compound, space group, case, method, volume [Å³/atom], lab value
ordered Hg₀.₇₅Zn₀.₂₅Te, "Amm2, No. 38", at 2 GPa, r2SCAN+D4, 31.9, -
OsV₂, "P3̄m1, No. 164", -, LDA, 12.9, -
Cu2HgBrCl2I, P1, -, PET-OMat-S (machine-learned potential), 28.6, -
MgLaAg2Cu2, P-3m1, -, r2SCAN+D3(BJ), 19.3, -
Ru₂Nd₂GeSi, "P4mm, No. 99", at 4 GPa, GGA-PBEsol, 19.1, -
Pb₃S₂Br₂, "C2/m, No. 12", -, rSCAN, 32.9, -
CdHg2ZnS4, I-42m, -, PET-OMAD-S (machine-learned potential), 23.5, -
HgAu₂GeS₂Te₂, "Fmm2, No. 42", -, MACE-MPA-0 (machine-learned potential), 28.4, -
FeAs2, Pnnm, at 8 GPa, TM, 14.0, FeAs2 (Pnnm) at ambient pressure: volume 15.23 Å³/atom (diffraction)
Hg₄Cd₂SeS₅, "Cm, No. 8", -, GGA-PBEsol, 25.7, -
AlTlS₂, "I4̄m2, No. 119", -, r²SCAN, 23.1, -
HP1-SiS2, P21/c, at 8 GPa, PET-OMAD-S+D3(BJ) (machine-learned potential), 17.2, SiS2 (I-42d) at ambient pressure: volume 21.34 Å³/atom (diffraction)